Sc3TiN4 [Pm-3m]
functional: GGA-PBEsol
density of states within about 0.4 eV of the Fermi energy: 0.168 states/eV per atom
Voigt–Reuss–Hill shear modulus: 183.3 GPa
Young's modulus E in the Hill approximation: 436.0 GPa
stiffness matrix element C11: 487.4 GPa
stiffness matrix element C12: 107.1 GPa
stiffness matrix element C44: 178.9 GPa

RuB [P-6m2], Cd substituting for Ru, 1 in 18
functional: r²SCAN
density of states within about 0.4 eV of the Fermi energy: 0.345 states/eV per atom

Li2ZrO3 [Cmmm], (100) surface, 10.5 Å film
functional: GGA-PBEsol
specific surface energy: 1.00 J m⁻²

indium gallium nitride In2GaN3 [P31m]
functional: r²SCAN
strong optical absorption onset E_onset at 10 μm⁻¹: 2.301 eV
spectral reflectance at 589 nm: 20.53 %
n(589 nm): 2.600
optical constant k at λ = 589 nm: 0.354
n(193 nm): 2.129

Ti2Ni [Fd-3m], In substituting for Ti (6-fold site), 1 in 16
functional: LDA (VWN)
density of states within about 0.4 eV of the Fermi energy: 1.406 states/eV per atom

CsSnSb [P63mc], Te substituting for Sb, 1 in 8
functional: PBEsol+D3(BJ)
remark: doubtful: the moment doesn't fit the electron count, so bands are partly filled on this k-mesh
cell spin magnetic moment: 0.667 μ_B
maximum local spin moment: 0.136 μ_B

Ba-Ag-Ga compound BaAgGa6 [P4/mmm], neutral vacant Ag site (Va_Ag), 32 atoms per supercell, pure elements as reference
functional: r²SCAN
defect formation energy: 0.56 eV

Li2SeI6 [R-3]
functional: r²SCAN+D3(BJ)
electron effective mass m*: 0.88 m_e

ordered Mn5Ge1.5Si1.5 [P-62m], neutral vacant Mn site (Va_Mn) (next to 3 Ge, 2 Mn and 3 Si), 32-atom host supercell
functional: r²SCAN
density of states within about 0.4 eV of the Fermi energy: 0.438 states/eV per atom
spin polarization ratio near the Fermi energy: -24.66 %
cell spin magnetic moment: 56.17 μ_B
maximum local spin moment: 3.445 μ_B

CoAsO4 [C2/m], 2D sheet, thickness 1 layer
functional: LDA
CBM depth below vacuum: 6.33 eV

U2N2Te [I4/mmm]
functional: HSE
net spin moment: 0.80 Bohr magnetons per atom

BaNCOI [Pnma], (001)-oriented surface, thickness t = 17.7 Å
functional: r²SCAN
specific surface energy: 0.34 J m⁻²

hafnium zirconium carbide Hf4Zr2C5 [R-3m]
functional: HSE
density of states within about 0.4 eV of the Fermi energy: 0.310 states/eV per atom

Ta-Nb-W-Ru compound Ta2NbWRu2 [Cmmm]
functional: PET-OMAD-S (machine-learned potential)
volume: 15.8 Å^3/atom

Zn2NI [Pnma]
functional: HSE
computed widest band gap in the vicinity of the Fermi level: 2.866 eV
computed E_LUMO − E_HOMO: 2.866 eV

L12 Ir3V
functional: GGA-PBEsol
density of states within about 0.2 eV of the Fermi energy: 0.563 states/eV per atom
average band velocity magnitude at EF: 4.709 10⁵ m/s

Ta-Mn compound TaMn, (110) surface slab, approx. thickness 13 Å, Ru instead of the outermost Mn
functional: GGA-PBEsol
density of states within about 0.2 eV of the Fermi energy: 0.549 states/eV per atom

Ti-Al compound Ti2Al, (010) surface slab, ≈9-Å-thick layer
functional: GGA-PBEsol
WF: 4.44 eV

Ba-Cu-Zn compound Ba2CuZn [P63/mmc], (10-10)-oriented surface, thickness t = 11.6 Å
functional: r²SCAN
specific surface energy: 0.59 J m⁻²

niobium cobalt telluride NbCo2Te3 [P21/m], neutral vacant Te site (Va_Te) (next to 3 Co and 2 Nb), 24-atom host supercell
functional: HSE
density of states within about 0.4 eV of the Fermi energy: 0.133 states/eV per atom
spin polarization ratio near the Fermi energy: -3.18 %
cell spin magnetic moment: 11.99 μ_B
maximum local spin moment: 2.057 μ_B

Ag2Au3Sn [C2]
functional: PET-OMat-S (machine-learned potential)
formation energy: -0.08 eV/atom

titanium(II) oxide (TiO) [P-62m], Pd substituting for Ti (Pd_Ti) (6-fold site), 1/18 substitution
functional: HSE
ΔE_sub: 5.80 eV

Ti-Sn-Pt compound Ti6Sn2Pt [P-62m]
functional: HSE
volume: 17.9 Å^3/atom

strontium copper oxide SrCuO2 [Cmcm], Pd substituting for Cu (Pd_Cu), 1/8 substitution
functional: AM05
density of states within about 0.4 eV of the Fermi energy: 0.198 states/eV per atom

La2SeF2Cl2 [R-3m], neutral vacant La site (Va_La), 28 atoms per supercell, pure elements as reference
functional: PET-OMat-S+D3(BJ) (machine-learned potential)
remark: doubtful: the cell, or its vacuum, may be too small for this result
defect formation energy: 9.11 eV

gallium monosulfide (GaS) [R-3m]
functional: GW (G0W0@PBE)
computed widest band gap in the vicinity of the Fermi level: 2.486 eV
computed E_LUMO − E_HOMO: 2.486 eV
experiment: GaS (3-layer polytype, R-3m): band gap 2.55 eV (film, room-temperature photoluminescence)

lead tin sulfide Pb2SnS3 [Pmmn], (010)-oriented surface, thickness t = 18.6 Å
functional: HSE
CBM depth below vacuum: 2.85 eV

rhodium silver telluride RhAgTe4 [P2/m], (100)-oriented surface, thickness t = 20.5 Å
functional: r²SCAN+SOC
remark: doubtful: it includes the strain energy of another functional's geometry
specific surface energy: 0.27 J m⁻²

platinum dinitride (PtN2) [Pa-3]
functional: LDA
electron effective mass m*: 0.76 m_e

RuSrP2O8 [C2/m]
functional: MACE-MPA-0 (machine-learned potential)
formation energy: -2.28 eV/atom

TaNb2Al [P4/mmm], (110) surface, 9.5 Å film
functional: GGA-PBEsol
density of states within about 0.2 eV of the Fermi energy: 0.963 states/eV per atom

MgSn2Sb2 [Cmc21], (010) surface, 8.6 Å film
functional: HSE
computed energy band gap: 0.31 eV